{"compound": "SrCa3Zn2N4", "space_group": "Amm2", "method": "PBE+D3(BJ)", "effective mass of electrons [m0]": 1.28}
{"compound": "GaScN2", "space_group": "P3m1", "system": "fixed GaAlN2 cell", "method": "DFT-PBEsol", "lowest zone-centre optic mode frequency (negative when imaginary) [cm⁻¹]": 113.0, "mean high-frequency relative permittivity": 6.390, "zero-frequency electronic refractive index (directional average)": 2.528, "ne − no": -0.022}
{"compound": "MoFe", "space_group": "Cmme", "system": "uniaxial strain ε = -1% along [100]", "method": "DFT-PBEsol", "volume [Å³/atom]": 13.2}
{"compound": "SiGe", "space_group": "P-6m2", "system": "-1% biaxial strain in the (10-10) plane", "method": "GFN1-xTB (tight binding)", "strain energy Es [meV per atom]": 2.238, "mean in-plane stress σ∥ (positive = tensile) [GPa]": -1.546}
{"compound": "IrCu7", "space_group": "P4/mmm", "system": "uniaxial strain ε = +1.5% along [110]", "method": "DFT-PBEsol", "electronic DOS in a window of about ±0.2 eV centered on the Fermi energy [states/eV per atom]": 0.483, "strain energy Es [meV per atom]": 1.258, "uniaxial normal stress (compression negative) [GPa]": 2.130}
{"compound": "In2AsSb", "space_group": "P4/mmm", "method": "DFT-PBE", "electronic DOS in a window of about ±0.2 eV centered on the Fermi energy [states/eV per atom]": 0.585, "mean carrier speed at the Fermi energy [10⁵ m/s]": 7.866}
{"compound": "CuAgTa2O6", "space_group": "R32", "method": "MS2", "remark": "doubtful: it includes the strain energy of another functional's geometry", "formation energy per atom [eV per atom]": -1.92}
{"compound": "RuCuAl2", "space_group": "P4/mmm", "method": "DFT-PBE", "remark": "doubtful: it includes the strain energy of another functional's geometry", "formation energy per atom [eV per atom]": -0.48}
{"compound": "Ti2PdAu", "space_group": "Pmm2", "method": "LAK", "electronic DOS in a window of about ±0.2 eV centered on the Fermi energy [states/eV per atom]": 1.030, "mean carrier speed at the Fermi energy [10⁵ m/s]": 2.775}
{"compound": "ilmenite-type MnSnO3", "system": "-0.75% (0001) biaxial strain", "method": "DFT-PBE", "volume [Å³/atom]": 12.3, "measured": "unstrained MnSnO3 (R-3): volume = 12.02 Å³/atom (diffraction)"}
{"compound": "Na6SbBi", "space_group": "P-6m2", "system": "uniaxial strain ε = +1% along [1-100]", "method": "PET-MAD-S 1.6 (machine-learned potential)", "lowest zone-centre optic mode frequency (negative when imaginary) [cm⁻¹]": 35.64}
{"compound": "Tl3SbTe3", "space_group": "R3m", "system": "+4.5% shear strain between [1-100] and [0001]", "method": "DFT-PBE", "reciprocal of the direction-averaged inverse hole effective mass [m0]": 0.418, "strain energy Es [meV per atom]": 0.658, "shearing stress [GPa]": 0.155}
{"compound": "VNbSe4", "space_group": "P2_1/c", "system": "FM", "method": "DFT-PBEsol", "electronic DOS in a window of about ±0.4 eV centered on the Fermi energy [states/eV per atom]": 0.616, "spin polarization around the Fermi energy [%]": 23.78, "highest spin moment of any atom [μB]": 1.208}
{"compound": "SnSSe", "system": "isolated sheet", "method": "DFT-PBEsol", "reciprocal of the direction-averaged inverse hole effective mass [m0]": 0.475}
{"compound": "antifluorite K2ReBr6", "system": "+1% (111) biaxial strain", "method": "optB86b-vdW", "remark": "not the ground state", "magnetic moment per atom [μB/atom]": 0.33}
{"compound": "C15 ZrZn2", "system": "at 7.5 gigapascals", "method": "MACE-MPA-0 (machine-learned potential)", "remark": "without LO-TO splitting", "ω_max(Γ) [cm⁻¹]": 259}
{"compound": "NbW2MoS8", "space_group": "Pmm2", "method": "DFT-PBE", "electronic DOS in a window of about ±0.4 eV centered on the Fermi energy [states/eV per atom]": 0.227}
{"compound": "Ge3Si3N8", "space_group": "R3", "method": "PET-OMat-S+D3(BJ) (machine-learned potential)", "second-order elastic constant C44 [GPa]": 107.3}
{"compound": "Ga3AsP2O12", "space_group": "C2", "system": "-1.6% biaxial strain in the (001) plane", "method": "DFT-r2SCAN", "longest O bond length in the first coordination shell [angstrom]": 1.842, "out-of-plane strain ε⊥ for the (001) orientation [%]": 0.814}
{"compound": "In3P2As", "space_group": "P3m1", "method": "PBE+D3(BJ)", "bulk modulus K [GPa]": 61}
{"compound": "C", "system": "isolated sheet, uniaxial Δa/a0 = +3%, with a the shortest lattice vector", "method": "DFT-r2SCAN", "remark": "without LO-TO splitting", "ω_max(Γ) [cm⁻¹]": 1548}
{"compound": "In2SeS", "space_group": "P-3m1", "method": "PET-OMAD-S+D3(BJ) (machine-learned potential)", "formation energy per atom [eV per atom]": -0.50}
{"compound": "ZrO2", "space_group": "Pnma", "method": "DFT-PBE", "effective mass of electrons [m0]": 0.78}
{"compound": "Cs2PdI2F4", "space_group": "C2/m", "method": "DFT-PBE", "b-axis length [angstrom]": 7.377, "lattice parameter β (conventional cell) [degrees]": 125.7}